DFT results

Within PBEsol, Sc4C2SbP (P-6m2) is found to have a density of states within about 0.2 eV of the Fermi level of 0.292 states/eV per atom, a shear modulus (Hill average) of 55.08 GPa, a Young's modulus (Hill average) of 141.8 GPa, an elastic constant C11 of 170.3 GPa, an elastic constant C12 of 97.97 GPa and an elastic constant C13 of 61.19 GPa.
PtLa2CaO (P4/mmm) was studied in r²SCAN+rVV10, where its volume equals 22.6 Å³ per atom.
Within PBEsol, AgCuAl2Te4 (I-4) (+2% biaxial strain in the (100) plane) (remark: doubtful) is found to have a mean electronic relative permittivity of 9.895 and a long-wavelength refractive index (mean over directions) of 3.146.
Cu2LiCsBr4 (I222) was studied in PBEsol, where its volume equals 30.9 Å³ per atom.
FeKF6 (R-3m) was studied in r2SCAN, where its formation energy equals -2.38 eV per atom.
Within rev-vdW-DF2, TiZrAl2 (P4mm) is found to have a formation energy of -0.19 eV per atom.
Sn2Rh (I4/mcm) (biaxially strained by +3% in the (110) plane) was studied in HSE12s, where its volume equals 20.0 Å³ per atom. In experiments on unstrained Sn2Rh (I4/mcm), the volume is 19.37 Å³/atom (diffraction).
Within r²SCAN+D3(BJ), ZrSe2 (R-3m) is found to have a volume of 26.2 Å³ per atom.
Ba2CuO3 (Immm) was studied in PBEsol, where its volume equals 16.5 Å³ per atom.
Within r²SCAN+D4, AlAgSiS4 (I-4) is found to have a formation energy of -0.90 eV per atom.
PtNa2IBr5 (P1) was studied in rVV10 (remark: doubtful), where its hole mass (harmonic mean over directions) equals 1.012 m_e.
Within r2SCAN, CaPdNiP2 (I-4m2) (+1.2% uniaxial strain along [001]) is found to have a volume of 15.5 Å³ per atom.